Experiment gives RuP2 (Pnnm) an optical gap of 1.0 eV (ceramic, 298 K, approximate, sintered, diffuse reflectance).
Task: estimate the DFT-PBEsol result for marcasite-type RuP2 (Pnnm).
Answer: theoretical band gap E_g 0.46 eV

Q: What does DFT-PBEsol give for NaLiH2 (sodium lithium hydride) (P4/mmm)?
A: The bulk modulus B is 29 GPa.

Q: What does DFT-r2SCAN give for HfTaCN (P3m1)?
A: The resistivity ρ at 300 K is 28.9 μΩ·cm.

Task: estimate the DFT-r2SCAN result for D022 niobium trialuminide (I4/mmm) (pressurized to 15 GPa).
Answer: cell volume per atom 14.4 Å³/atom

Q: What does SevenNet-l3i5 (machine-learned potential) give for ZrPtGe (zirconium platinum germanide) (F-43m) (uniaxially strained by -2% along [110]) (remark: without LO-TO splitting)?
A: The highest optical phonon frequency at Γ is 191 cm⁻¹.

Task: estimate the SCAN result for KZnP (P-6m2) (on the lattice of KZnAs).
Answer: electron band mass 0.12 mₑ

Task: estimate the DFT-PBEsol result for layered alpha-lithium aluminium oxide ([0001]–[1-100] shear strain: +2.25%).
Answer: bulk modulus B 147 GPa

When AlB2 (P6/mmm) is measured, a = 3.005, c = 3.245 Å and the density is 3.19 g/cm³ (298 K).
Q: What does DFT-PBEsol give for aluminium diboride (P6/mmm)?
A: The lattice parameter a is 2.998 Å, the lattice parameter c is 3.268 Å, the density is 3.173 g cm⁻³, the mean nearest-neighbor separation is 1.947 Å and the mean bond length at the Al site for 12-fold coordination is 2.380 Å.

Task: estimate the DFT-PBEsol result for CaCu5-type YCu5 (P6/mmm).
Answer: resistivity ρ at 300 K 10.0 μΩ·cm

Task: estimate the DFT-PBEsol result for intermetallic Ag3Ir (P-6m2).
Answer: cell volume per atom 15.8 Å³/atom

Task: estimate the DFT-r2SCAN result for NbZr3N4 (P4/mmm).
Answer: near-Fermi-level density of states (DOS, window half-width ≈ 0.2 eV) 0.364 states/eV per atom

Task: estimate the DFT-PBEsol result for L21 ScAu2In.
Answer: bulk modulus B 121 GPa

In the lab, ZnO (F-43m) shows a band gap of 3.27 eV (zinc blende).
Task: estimate the HSEsol result for zinc monoxide (F-43m).
Answer: theoretical band gap E_g 2.29 eV

In experiments on InP (F-43m), a = 5.869 Å (sphalerite, 291.15 K) and the density is 4.79 g/cm³ (300 K).
Task: estimate the DFT-PBEsol result for zinc-blende InP (F-43m).
Answer: lattice parameter a 5.879 Å, density 4.766 g cm⁻³, mean nearest-neighbor separation 2.546 Å and mean bond length at the P site for 4-fold coordination 2.546 Å

Task: estimate the PET-OMAD-S (machine-learned potential) result for rorisite (CaFCl) (P4/nmm).
Answer: bulk modulus B 58 GPa

In the lab, unstrained CdTe (F-43m) shows a shear modulus of 13.9 GPa (polycrystal). In the lab, unstrained CdTe (zincblende, F-43m) shows a hole mass of 0.75 m_e (300 K) and a Young's modulus of 37 GPa.
Task: estimate the DFT-PBEsol result for zinc-blende CdTe (F-43m) (+2.4% biaxial strain in the (001) plane).
Answer: hole eff. mass (directional harmonic avg.) 0.118 mₑ, G_VRH 14.04 GPa, VRH Young's modulus 37.55 GPa, energy relative to the unstrained structure 4.516 meV/atom and average in-plane stress (tensile positive) 0.897 GPa

Task: estimate the AM05 result for intermetallic NiRu (P4/mmm).
Answer: ρλ figure of merit for basal-plane transport 4.289 10⁻¹⁶ Ω m² and ρλ figure of merit for c-axis transport 4.441 10⁻¹⁶ Ω m²

Task: estimate the revPBE+D3(BJ) result for wurtzite BAs (P63mc).
Answer: electron band mass 0.31 mₑ

Task: estimate the SevenNet-l3i5+D3(BJ) (machine-learned potential) result for zinc silicon nitride (R3m).
Answer: C44 70.03 GPa, Hill-averaged Poisson ratio 0.310, polycrystalline longitudinal elastic wave velocity v_l 8.033 km/s, shear sound speed (polycrystalline) 4.216 km/s and Debye temperature from elastic wave velocities 641.6 K

Experiment gives unstrained SrTe (rock-salt, Fm-3m) a density of 4.83 g/cm³.
Task: estimate the DFT-PBEsol result for B1 strontium monotelluride (+1.2% biaxial strain parallel to (110)).
Answer: density 4.881 g cm⁻³, mean nearest-neighbor separation 3.310 Å, shortest Sr–neighbor distance in the first coordination shell 3.310 Å, longest center-to-vertex distance in the Sr coordination polyhedron 3.343 Å and perpendicular strain ε_⊥ along the (110) normal -0.814 %

In the lab, Ca (Fm-3m) at ambient pressure shows a volume of 43.63 Å³/atom (299 K, diffraction).
Q: What does MEAM (force field) give for fcc calcium metal (pressurized to 3 GPa)?
A: The cell volume per atom is 38.4 Å³/atom.

Q: What does DFT-PBEsol give for tetragonal lead(II) titanate (+1% biaxial strain parallel to (001))?
A: The theoretical E_g (direct) is 2.094 eV.

In experiments on ZnTe (phase not stated), the electron mass is 0.122 m_e (3.5 K, cyclotron resonance).
Q: What does GLLB-SC give for wurtzite ZnTe (P63mc)?
A: The electron band mass is 0.11 mₑ.

Task: estimate the LAK result for MgZnTe2 (magnesium zinc telluride) (P-4m2) (-1.5% biaxial strain parallel to (001)).
Answer: energy relative to the unstrained structure 3.120 meV/atom and average in-plane stress (tensile positive) -1.022 GPa